Calculated properties

crystal	space group	functional	volume [Å³/atom]	experimental value
Hf4CN2	I-4m2	GGA-PBEsol	13	-
PbSc2SnO6	R3	GGA-PBEsol	13	-
ordered Ge0.25Si0.75	Pmc21, orthorhombic	GGA-PBEsol	21	-
Ta4Nb2CN2	P1, triclinic	r²SCAN	14	-
ordered Mg0.25Zn0.75O	P3m1, trigonal	GGA-PBEsol	12	-
beta-quartz GeO2	P6222	vdW-DF-cx	16	GeO2 (P42/mnm): volume = 9.21 Å³/atom (diffraction)
magnesium scandium aluminum oxide (MgScAlO4)	R3m, rhombohedral	SevenNet-l3i5 (machine-learned potential)	11	-
AlBAs2	P-4m2, tetragonal	GGA-PBEsol	18	-
iron cobalt silicide (FeCoSi4)	R-3m, rhombohedral	GGA-PBEsol	13	-
SrNi2As2	I4/mmm	SevenNet-l3i5 (machine-learned potential)	18	-
orthorhombic germanium(II) sulfide	-	rVV10	22	volume = 20.48 Å³/atom (diffraction)
aluminium (Al)	-	r²SCAN+rVV10	16	volume = 16.60 Å³/atom (diffraction)
mercury indium telluride (HgIn2Te4)	I-42m, tetragonal	GGA-PBEsol	34	HgIn2Te4 (I-4): volume = 33.81 Å³/atom (diffraction)
HfSn3O8	P-42m	vdW-DF	12	-
In4AsP3	P-43m	GGA-PBE	27	-
IrO2	P42/mnm	GGA-PBEsol	10	volume = 10.68 Å³/atom (diffraction)